When a neutral Zn vacancy (next to 3 S and 1 Se) in Zn2SSe (R3m) (28-atom cell, from the pure elements) is calculated with r²SCAN, the formation enthalpy is 4.1 eV.

When L11 PtCu (R-3m) is calculated with optB86b-vdW, the calculated bandgap is 0.0 eV.

When the (100) surface of Ga5As4Sb (Imm2) (8.1 Å film) is calculated with GGA-PBEsol, the mean distance to the closest neighbouring atom is 2.469 Å, the vertical distance between the film's topmost and bottommost nuclei is 7.078 Å and the shortest interatomic distance is 2.441 Å.

When a (0001)-oriented surface of beta-trisilicon tetranitride (film thickness 5.9 Å) is calculated with PBE0@PBE, the calculated minimum direct band gap is 4.378 eV. Measurements on bulk Si3N4 (γ, spinel, Fd-3m) find a band gap of 5.05 eV (direct).

When a (0001)-oriented surface of α-gallia (No. 167) (film thickness 6.7 Å) is calculated with GGA-PBEsol, the ionisation energy is 7.2 eV.

We ran r2SCAN+rVV10 on Te substituting for S (site 3 of 4) in NbMoS4 (Cm) (1 in 24) (remark: doubtful: it includes the strain energy of another functional's geometry) and found that its substitutional energy is 1.2 eV.

When a neutral lutetium interstitial (Lu_i) in ScLuSi2O7 (No. 5) (33-atom supercell, referenced to the pure elements) is calculated with SevenNet-l3i5 (machine-learned potential), the formation enthalpy is 3.7 eV.

We ran HSE06@PBE on MgGeO3 (magnesium metagermanate) (No. 12) and found that its calculated bandgap is 4.5 eV. In the lab, MgGeO3 (Pbca) shows an optical gap of 5.68 eV (polycrystal, 295 K, diffuse reflectance).

When B substituting for C (site 3 of 5) in SiC (P3m1) (1 in 20) is calculated with GGA-PBEsol (remark: doubtful), the substitutional energy is 2.1 eV.

When a (100)-oriented surface of Ir2MoZrSi2 (No. 31) (film thickness 3.8 Å) is calculated with GGA-PBEsol, the work function Φ is 4.6 eV.

When Pd2SrP2 (No. 139) is calculated with PET-MAD-S 1.6 (machine-learned potential), the volume per atom is 18 Å^3/atom. Experimentally, it has a volume of 17.48 Å³/atom (diffraction).

When a (001)-oriented surface of AlPO4 (aluminum orthophosphate) (No. 4) (film thickness 9.0 Å) is calculated with GGA-PBE, the ionisation energy is 7.8 eV.

When Cd2MgZnSe4 (Pm) is calculated with GGA-PBEsol (remark: doubtful), the static k value is 10.

When a carbon atom occupying a nitrogen lattice site (C_N) in BaN2 (barium diazenide) (No. 15) (sublattice concentration 1/16) is calculated with LDA, the DOS within ~0.4 eV of E_F is 0.493 states/eV per atom.

We ran GGA-PBE on a neutral silicon-on-cobalt antisite defect (Si_Co) in CoIrSi4 (No. 166) (24 atoms per supercell) and found that its DOS within ~0.4 eV of E_F is 0.291 states/eV per atom.

We ran LDA on a (001)-oriented surface of rocksalt rubidium hydride (film thickness 11.9 Å) and found that its calculated bandgap is 2.7 eV. Measurements on bulk RbH (Fm-3m) find an optical gap of 4.91 eV (at an unstated temperature, by optical transmission).

When Ge3Si5 (Cm) is calculated with r²SCAN, the calculated bandgap is 0.7 eV.

We ran LDA on a (010)-oriented surface of ZnGeN2 (zinc germanium dinitride) (No. 14) (film thickness 6.4 Å) and found that its ionisation energy is 6.1 eV.

When an antimony atom occupying an arsenic lattice site (Sb_As) in ZB gallium monoarsenide (sublattice concentration 1/16) is calculated with PBE+D3 (remark: doubtful: it includes the strain energy of another functional's geometry), the substitutional energy is 0.6 eV.

We ran HSE on AlScN2 (No. 156) and found that its calculated maximum gap around the Fermi energy is 4.505 eV and its calculated gap between the highest occupied and lowest unoccupied levels is 4.505 eV.

We ran LAK on a neutral vacancy on the silicon sublattice (V_Si) (site 2 of 2) in Na2Si2Se5 (No. 63) (36-atom supercell, referenced to the pure elements) (remark: doubtful: it includes the strain energy of another functional's geometry) and found that its formation enthalpy is 4.1 eV.

When Sn3GeSb4 (P-3m1) is calculated with GGA-PBE, the volume per atom is 29 Å^3/atom.

When a neutral lithium interstitial defect (Li_i) in TiSiO4 (titanium orthosilicate) (No. 82) (24 atoms per supercell) is calculated with GGA-PBE, the largest displacement of a host atom is 0.486 Å.

When the (100) surface of Cd5S3Se2 (I-4m2) (8.4 Å film) is calculated with r²SCAN, the surface energy σ is 0.4 J m⁻².